We ran r²SCAN+rVV10 on barium manganese sulfide (Ba<sub>2</sub>MnS<sub>3</sub>) (Pnma) (on the lattice of Ba2ZnS3) and found that its harmonic mean of the directional hole effective masses is 0.796 m0 and its largest local spin magnetic moment μ<sub>spin</sub> is 4.060 μ_B. As measured, unstrained Ba2MnS3 (orthorhombic Pnma) has an ordered moment of 3.38 μB (single crystal, for Mn, 4 K, single-crystal neutron diffraction). We ran r²SCAN+D3(BJ) on C<sub>7</sub>H<sub>6</sub>Bi<sub>2</sub> (P2<sub>1</sub>) (remark: doubtful) and found that its harmonic mean of the directional hole effective masses is 2.417 m0. When NaClF (I4/mmm) (+1.6% biaxial strain in the (110) plane) is calculated with GGA-PBEsol, the harmonic mean of the directional hole effective masses is 1.750 m0, the ΔE vs. the undeformed cell is 1.109 meV per atom and the average in-plane stress (σ<sub>xx</sub> + σ<sub>yy</sub>)/2 (tensile > 0) is 0.838 GPa. When CuLaOTe (P4/nmm) is calculated with LDA, the harmonic mean of the directional hole effective masses is 0.411 m0. We ran r²SCAN on lead magnesium selenide (Pb<sub>3</sub>Mg<sub>2</sub>Se<sub>5</sub>) (R-3m) and found that its harmonic mean of the directional hole effective masses is 0.202 m0. When ordered Mg<sub>0.25</sub>Hg<sub>0.75</sub>S (R3m) is calculated with r²SCAN+rVV10, the harmonic mean of the directional hole effective masses is 0.139 m0. When Al<sub>3</sub>YB<sub>2</sub>N<sub>6</sub> (P3m1) (at 10 GPa) is calculated with GGA-PBEsol, the harmonic mean of the directional hole effective masses is 0.733 m0. We ran rSCAN on orthorhombic BeSiN<sub>2</sub> (-1.5% biaxial strain in the (001) plane) and found that its harmonic mean of the directional hole effective masses is 0.950 m0. When ordered Ba<sub>0.5</sub>Sr<sub>0.5</sub>ZrO<sub>3</sub> (Amm2) (+1% biaxial strain in the (100) plane) is calculated with mBJ (remark: doubtful: the result may have an error that comes from the set-up or the analysis), the harmonic mean of the directional hole effective masses is 1.691 m0. We ran r²SCAN+D3(BJ) on strontium vanadium iodide (SrVI<sub>4</sub>) (P2/m) (remark: doubtful) and found that its harmonic mean of the directional hole effective masses is 2.708 m0. We ran rVV10 on C<sub>5</sub>H<sub>5</sub>FIN (P2<sub>1</sub>/m) (at 1.5 GPa) (remark: doubtful) and found that its harmonic mean of the directional hole effective masses is 1.621 m0. When dimorphite (As<sub>4</sub>S<sub>3</sub>) (+0.5% biaxial strain in the (001) plane) is calculated with r²SCAN+D3(BJ), the harmonic mean of the directional hole effective masses is 2.400 m0.